DFT results

crystal; symmetry; case; theory; remark; result; measured
tetragonal intermetallic Fe6PtNi; I4/mmm, tetragonal; -; DFT-PBEsol; -; largest atomic spin magnetic moment 2.566 Bohr magnetons; -
orthorhombic uranium antimonide (USb2); Pnma, orthorhombic; -; DFT-PBEsol; -; average volume per atom 26.0 Å³ per atom; USb2 (P4/nmm): volume = 26.59 Å³/atom (diffraction)
cubic potassium silver fluoride (KAgF3); Pm-3m, cubic; -; r²SCAN+rVV10; -; DOS near E_F (about ±0.4 eV) 0.267 states/eV per atom; -
tetragonal Ge2Cu3ZnO6; P4mm, tetragonal; -; rev-vdW-DF2; -; "DOS near E_F (about ±0.4 eV) 0.347 states/eV per atom; spin polarization near E_F -3.69 %"; -
monoclinic intermetallic Ag4CuNiSn2; Pm, monoclinic; -; DFT (LDA); doubtful: it includes the strain energy of another functional's geometry; ΔH_f 0.04 eV per atom; -
monoclinic Ba2UP2O10; C2/m, monoclinic; under biaxial strain of +2.25% in the (100) plane; hybrid DFT (HSE06); -; "d_max from Ba to its first coordination shell 3.350 Å; strain perpendicular to the (100) plane -1.563 %"; -
Zn3P2O8; P-1; -; MACE-MPA-0 (machine-learned potential); -; average volume per atom 11.8 Å³ per atom; Zn3P2O8 (C2/c): volume = 12.80 Å³/atom (diffraction)
Ta2Ru5Co; P4/mmm; +3% biaxial strain in the (100) plane; DFT-PBEsol; -; average volume per atom 14.2 Å³ per atom; -